Calculated properties

Q: What does DFT (PBEsol) give for MgAuCd (space group F-43m)?
A: The rigidity modulus is 8 GPa and the Young's modulus is 24 GPa.

Q: What does r2SCAN+rVV10 give for Chevrel-phase MgMo$_{3}$Se$_{4}$ (space group P$\bar{1}$)?
A: The theoretical band gap is 1.18 eV.

Q: What does r2SCAN+rVV10 give for a (10$\bar{1}$0) slab of cesium hafnium rhenium nitride (CsHfReN$_{4}$) (space group P6$_{3}$)?
A: The γ$_{surf}$ is 1.21 J/m^2.

As measured, HfO2 (P21/c) has a shear modulus of 109.2 GPa (powder, sonic resonance at room temperature). As measured, HfO2 (monoclinic, P21/c) has a Young's modulus of 240 GPa (298 K).
Task: estimate the DFT (r2SCAN) result for hafnium oxide (HfO$_{2}$) (space group C2/m).
Answer: rigidity modulus 56 GPa and Young's modulus 151 GPa

Task: estimate the DFT (r2SCAN) result for Mg13In4Al12 (space group I-43m).
Answer: formation energy per atom 0.01 eV/atom

Task: estimate the r2SCAN+rVV10 result for indium gallium sulfide (In$_{2}$Ga$_{4}$S$_{9}$) (space group Cmc2$_{1}$).
Answer: total magnetic moment per atom 0.00 μB per atom

Task: estimate the DFT (r2SCAN) result for the Ca-Mg-Pt compound Ca$_{4}$MgPt$_{3}$ (space group I4/mcm).
Answer: total magnetic moment per atom 0.00 μB per atom

Task: estimate the DFT (r2SCAN) result for ThCr2Si2-type SmIr$_{2}$Si$_{2}$ (remark: 4f moments left out).
Answer: total magnetic moment per atom 0.00 μB per atom

Q: What does r2SCAN+U+rVV10 give for vanadium molybdenum oxide (VMoO$_{5}$) (space group P4/n)?
A: The bulk modulus is 38 GPa.

Task: estimate the r2SCANh result for ruthenium niobium oxide (RuNbO$_{4}$) (space group P2$_{1}$/c).
Answer: theoretical band gap 0.75 eV

Measurements on Zn2SiO4 (willemite, R-3) find a band gap of 5.4 eV.
Q: What does QSGW with the vertex give for Zn$_{2}$SiO$_{4}$-II?
A: The vertex-corrected QSGW band gap is 6.66 eV and the minimum vertical gap E$_{g}$,dir at the vertex-corrected QSGW level is 6.74 eV.

Task: estimate the DFT (r2SCAN) result for LaCoGa (space group C2/m).
Answer: density ρ 7.41 g cm⁻³, energy above the convex hull of competing phases 57 meV/atom and E$_{coh}$ 4.24 eV/atom

Q: What does DFT (PBEsol) give for the Ru-Al compound Ru$_{9}$Al$_{7}$ (space group Pm$\bar{3}$m)?
A: The formation energy per atom is -0.51 eV/atom.

Task: estimate the DFT (r2SCAN) result for a (011) slab of orthorhombic IrSi.
Answer: non-dissociative CH$_{4}$ adsorption energy with the r2SCAN functional -0.06 eV

Q: What does r2SCAN+rVV10 give for sodium lead chloride (Na$_{2}$Pb$_{5}$Cl$_{12}$) (space group C2/m)?
A: The V/N is 28.1 Å^3/atom.

Task: estimate the DFT (r2SCAN) result for VBO$_{4}$ (space group P2$_{1}$/c).
Answer: formation energy per atom -2.48 eV/atom